Simulation summary

| compound | space group | method | average volume per atom [Å³/atom] | experiment |
|---|---|---|---|---|
| orthorhombic Cs<sub>2</sub>K<sub>2</sub>ZnIn<sub>2</sub>As<sub>4</sub> | Pccm, no. 49 | r²SCAN | 33.0 | - |
| trigonal Ti<sub>2</sub>Au<sub>2</sub>BN | P-3m1, no. 164 | r²SCAN | 12.6 | - |
| monoclinic KSc<sub>5</sub>Hf<sub>2</sub>Se<sub>12</sub> | C2/m, no. 12 | r2SCAN+rVV10 | 26.8 | - |
| rhombohedral KVN<sub>2</sub> | R3, no. 146 | r²SCAN | 17.5 | - |
| Ru2VGe | Fm-3m | r²SCAN | 13.4 | - |
| rhombohedral Y<sub>6</sub>Ni<sub>23</sub> | R3m, no. 160 | r²SCAN | 13.9 | - |
| trigonal Bi<sub>2</sub>NiO<sub>6</sub> | P312, no. 149 | r2SCAN+U | 12.9 | - |
| TiTaC2 | P4/mmm | r²SCAN | 10.7 | - |
| tetragonal Ta<sub>4</sub>Ru<sub>5</sub> | I4/mmm, no. 139 | r²SCAN | 15.7 | - |
| orthorhombic KNb<sub>8</sub>O<sub>14</sub> | Pbam, no. 55 | r²SCAN | 12.3 | - |
| In2Ti4O9 | P-1 | r2SCAN+rVV10 | 13.6 | - |
| orthorhombic ScF<sub>3</sub> | Pnma, no. 62 | r²SCAN | 10.6 | ScF3 (Pm-3m): volume = 16.15 Å³/atom (300 K, diffraction) |